BEEF-vdW predicts that monoclinic K3Ta2AsSe11 [Cc] has a computed band gap of 1.26 eV.

r2SCAN0 gives arcanite (sulfate of potash) a computed band gap of 8.63 eV.

In experiments on Ag2In2GeSe6 (Cc), the optical gap is 1.59 eV (single crystal, 200 K). r2SCAN0 predicts that monoclinic Ag2In2GeSe6 [Cc] has a computed band gap of 2.42 eV.

r2SCAN0 gives antifluorite dilithium sulfide [Fm-3m] a computed band gap of 5.30 eV.

HSE06 predicts that defect chalcopyrite zinc gallium sulfide [I-4] has a computed band gap of 3.49 eV.

Measurements on NaBiO3 (R-3) find a band gap of 2.6 eV. DD-r2SCANH with spin-orbit coupling predicts that ilmenite NaBiO3 [R-3] (on the r2SCAN structure) has a computed band gap of 3.59 eV.

Experiment gives BaAg2SnS4 (I222) a band gap of 1.77 eV (orthorhombic, single crystal). HSE06 gives BaAg2SnS4 [I222] (on the r2SCAN structure) a computed band gap of 1.39 eV.

r2SCANh gives langasite-type calcium tantalum gallium silicate a computed band gap of 5.71 eV.

In the lab, Cs3Bi2I6Cl3 (P-3m1) shows a band gap of 2.07 eV. mTASK predicts that Cs3Bi2I6Cl3 [P-3m1] (on the r2SCAN+rVV10 structure) has a computed band gap of 3.16 eV.

When FeCr2O4 (Fddd) is measured, the band gap is 2.5 eV (single crystal, 10 K, optical conductivity onset from reflectivity). PBE0 predicts that cubic ferrous chromite (FeCr2O4) [Fd-3m] has a computed band gap of 3.90 eV.

Measurements on AgCd2GaS4 (Pmn21) find a band gap of 2.15 eV (300 K). r2SCANh gives AgCd2GaS4 [Pmn21] a computed band gap of 2.24 eV.

When Pb2VO2(SeO3)2Cl (monoclinic) is measured, the band gap is 2.41 eV. HSE06 predicts that monoclinic Pb2VO2(SeO3)2Cl [P21] (using the r²SCAN-relaxed structure) has a computed band gap of 2.49 eV.

Experimentally, BiSCl (Pnma) has a band gap of 1.89 eV (experimental value quoted from Springer Materials). HSE06 predicts that demicheleite-(Cl) (BiSCl) [Pnma] (on the r2SCAN+rVV10 structure) (remark: it relaxed far from the starting structure) has a computed band gap of 2.56 eV.

RPBE predicts that monoclinic KInS2 [C2/c] has a computed band gap of 2.06 eV.

LAK predicts that Na2CdSnS4 [C2] has a computed band gap of 2.62 eV.

Experimentally, Bi12TiO20 (I23) has a band gap of 3.1 eV (optical absorption edge). PBEsol gives Bi12TiO20 [I23] a computed band gap of 2.27 eV.